Calculated properties

| crystal | space group | system | theory | remark | result | expt. |
|---|---|---|---|---|---|---|
| ordered Ge0.75Si0.25 | R-3m | biaxial ε∥ = +1%, (0001) plane | HSEsol | doubtful: the step to a band edge, which was taken from another method's bands, may not hold here | calculated direct band gap 0.690 eV | - |
| PdPtCo2O4 | C2/m | - | SevenNet-l3i5 (machine-learned potential) | - | bulk modulus B0 238 GPa | - |
| Al2O3 | Pna21 | +1% biaxial strain in the (001) plane | PET-OMat-S+D3(BJ) (machine-learned potential) | - | volume per atom 9.2 Å³/atom | unstrained Al2O3 (Pna21): volume 9.03 Å³/atom (diffraction) |
| cubic BTO | - | input space group Pmmm, No. 47 | PBEsol | - | volume per atom 12.5 Å³/atom | volume 12.89 Å³/atom (diffraction) |
| Pd2LiBi | Pm-3m | - | SevenNet-0 (machine-learned potential) | - | volume per atom 17.6 Å³/atom | - |
| ordered Mg0.625Zn0.375S | R3m | - | MACE-MPA-0+D3(BJ) (machine-learned potential) | - | ΔHf -1.23 eV/atom | - |
| SrCaVO4 | I4mm | - | revTPSS | - | net spin moment 0.12 Bohr magnetons per atom | - |
| Ge2SiC | P3m1 | biaxial ε∥ = +3%, (0001) plane | PBE | - | volume per atom 17.8 Å³/atom | - |
| orthorhombic NiGe | Pnma | -3% biaxial strain in the (010) plane, other dimensions held | PBE | - | average nearest-neighbor distance 2.319 Å; shortest center-to-vertex distance in the Ni coordination polyhedron 2.319 Å; longest Ni bond length in the first coordination shell 2.748 Å | - |
| Ca2ZnO3 | P-6m2 | - | rigid-ion Morse (force field) | - | volume per atom 15.2 Å³/atom | - |
| Ti3Cr3C2N4 | P3m1 | - | LDA | - | volume per atom 8.6 Å³/atom | - |
| TiFe3Co2 | Cmmm | - | PET-OMat-S (machine-learned potential) | without LO-TO splitting | top zone-centre optical mode 288 1/cm | - |
| TlFeO3 | R-3c | - | PBEsol | - | density of states within about 0.2 eV of the Fermi energy 0.480 states/eV per atom; spin polarisation in the vicinity of the Fermi level -47.39 %; largest on-site spin moment 2.846 Bohr magnetons | - |
| NiSi2 (nickel disilicide) | Fm-3m | - | PBE | - | volume per atom 13.5 Å³/atom | volume 13.17 Å³/atom (diffraction) |
| RbC8 (rubidium graphite) | P6/mmm | +2% biaxial strain in (0001), no Poisson relaxation | PBEsol | - | density of states within about 0.2 eV of the Fermi energy 0.235 states/eV per atom; average in-plane stress (tensile positive) 12.36 GPa | - |
| Ti4C3N | R-3m | biaxial ε∥ = -2.25%, (0001) plane | MACE-MPA-0 (machine-learned potential) | - | strain energy Es 19.76 meV/atom; average in-plane stress (tensile positive) -14.44 GPa | - |